Q: What does PBEsol give for CaCu2Se2 [P-3m1] (on the lattice of CaCu2S2)?
A: The average electron effective mass is 0.15 m0.

In the lab, CdSe (F-43m) shows an electron mass of 0.119 m_e (film, doped, 10.5 nm, 4.2 K, cyclotron resonance).
Task: estimate the GLLB-SC result for zinc-blende CdSe [F-43m].
Answer: average electron effective mass 0.09 m0